{"formula": "Fe₂P₂O₇", "case": "slab cut parallel to the (010) plane, about 12 Å thick, with Co for the outermost Fe", "xc": "PBEsol", "mean nearest-neighbour distance [Å]": 1.615, "z_max − z_min of the atomic positions [Å]": 10.70, "nearest-neighbour distance from a substitution site to the rest of the slab [Å]": 1.946}
{"formula": "triclinic Ge₁₁Si", "sg": "No. 1", "xc": "r²SCAN", "a-axis length [Å]": 5.644, "length of lattice vector b [Å]": 6.922, "cell parameter along the c axis [Å]": 8.002}
{"formula": "tetragonal ScSbSe", "sg": "No. 129", "case": "(110) surface plane, 5.4 Å film", "xc": "r²SCAN", "mean nearest-neighbour distance [Å]": 2.709, "distance between the top and bottom atomic planes of the slab [Å]": 3.069, "min. internuclear distance [Å]": 2.637}
{"formula": "hexagonal Mg₃YSc₃ intermetallic", "sg": "No. 176", "xc": "PET-OMAD-S (machine-learned potential)", "minimum optical phonon frequency ω_min at the Γ point (imaginary modes negative) [cm-1]": 75.10}
{"formula": "monoclinic Hf₃Ti₂S₄Se₆", "sg": "No. 8", "xc": "rVV10", "remark": "doubtful: the gap is so narrow that the bands may be crossed or inverted", "theoretical minimum direct band gap [eV]": 0.164}
{"formula": "Sr3VN3", "sg": "Cmcm", "case": "neutral N interstitial, 28-atom cell", "xc": "PBEsol+DMFT", "largest lasting magnetic moment of any d shell in the paramagnetic regime [μ_B]": 0.797, "maximum equal-time d-shell moment [μ_B]": 1.681}
{"formula": "gamma-GaSe", "case": "Pb_Ga defect (site 2 of 2), 1 in 14", "experimental value": "undoped GaSe (R3m): band gap = 2.1 eV (Photoluminescence)", "xc": "r²SCAN+D3(BJ)", "theoretical largest energy gap near the Fermi level [eV]": 0.608, "theoretical gap between the highest occupied and lowest unoccupied levels [eV]": 0.000}
{"formula": "chalcopyrite CuBS₂", "case": "Ru_Cu defect, 1 in 10", "xc": "PBEsol", "total magnetic moment per cell [μ_B]": 1, "largest local spin magnetic moment μ_spin [μ_B]": 0.495}
{"formula": "Hf5Te4", "sg": "I4/m", "case": "La substituting for Hf (13-fold site), 20% La", "xc": "r²SCAN", "density of states within about 0.4 eV of the Fermi energy [states/eV per atom]": 0.743}
{"formula": "tetragonal MgBeSi₂As₄", "sg": "No. 82", "case": "Mg_Be⁰ defect, 64-atom cell", "xc": "HSE06", "theoretical largest energy gap near the Fermi level [eV]": 1.848, "theoretical gap between the highest occupied and lowest unoccupied levels [eV]": 1.848}
{"formula": "cubic Sr₂NF", "sg": "No. 227", "xc": "HSE06", "electron band mass [m0]": 0.37}
{"formula": "KNaZnSe2", "sg": "C2/c", "case": "(001) surface, 8.1 Å film", "xc": "HSE06", "theoretical minimum direct band gap [eV]": 2.813}
{"formula": "rhombohedral HgZn₄Se₂Te₃", "sg": "No. 160", "case": "(112̄0) surface plane, 8.5 Å film", "xc": "HISS", "CBM depth below vacuum [eV]": 3.54}
{"formula": "orthorhombic ordered In₀.₅Ga₀.₅As", "sg": "No. 21", "experimental value": "In0.5Ga0.5As (alloy, F-43m): band gap = 0.72 eV (polycrystal, 300 K, direct, n = 5e16 to 2.5e18 cm-3, photoconductivity)", "xc": "DSH", "theoretical largest energy gap near the Fermi level [eV]": 0.929, "theoretical gap between the highest occupied and lowest unoccupied levels [eV]": 0.929}
{"formula": "Mg3ZnO4", "sg": "Cm", "case": "(010) surface, 4.9 Å film", "xc": "HISS", "ionization potential (IP) [eV]": 7.01}
{"formula": "tetragonal FeRh₄ intermetallic", "sg": "No. 139", "case": "Os_Fe defect, 1 in 5", "xc": "r²SCAN", "remark": "not the ground state", "density of states within about 0.4 eV of the Fermi energy [states/eV per atom]": 1.165, "spin polarization P close to the Fermi level [%]": 0.40, "total magnetic moment per cell [μ_B]": 13.5, "largest local spin magnetic moment μ_spin [μ_B]": 3.215}